DFT results

Compound & Space group & Case & Method & Result & measured \\
\hline
trigonal Sc2InN3 & P-3m1 & pressure: 3 GPa & PBEsol & calculated band gap 0.99 eV & - \\
trigonal Zn3SSeTe & P3m1 & (11-20) biaxial strain, ε = +1.5% & PBE & lattice constant a 4.122 Å; lattice parameter c 20.39 Å; D_calc 4.876 g/cm³; mean nearest-neighbour (NN) spacing 2.482 Å; minimum distance from Se to its nearest neighbors 2.494 Å; first-shell Se bond distance (max.) 2.522 Å & - \\
YAl4BN6 & P3m1 & - & PBE & lattice constant a 3.147 Å; lattice parameter c 15.40 Å; D_calc 3.668 g/cm³; mean nearest-neighbour (NN) spacing 1.853 Å & - \\
10H-SiC & P3m1 & - & PBEsol & lowest zone-centre optic mode frequency (negative when imaginary) 89.54 cm-1; average ε_∞ 7.188 & SiC (α): electronic permittivity 6.7 (from n squared) \\
rhombohedral CdRuP2 & R3m & - & PBEsol & D_calc 5.630 g/cm³; mean nearest-neighbour (NN) spacing 2.295 Å; lattice constant a 3.808 Å; lattice parameter c 19.40 Å; avg. NN distance at the Cd site (4 neighbors) 2.542 Å & - \\
α-Sr3P2O8 & R-3m & - & PBEsol & atomic volume 12.7 Å³ per atom & volume 12.76 Å³/atom (diffraction) \\
rhombohedral ordered GaSb0.8As0.2 & R3m & - & PBEsol & enthalpy of formation -0.14 eV/atom & - \\
PdCuSnBi & Pmm2 & - & WC & electronic density of states near the Fermi level (within about 0.2 eV) 0.475 states/eV per atom & - \\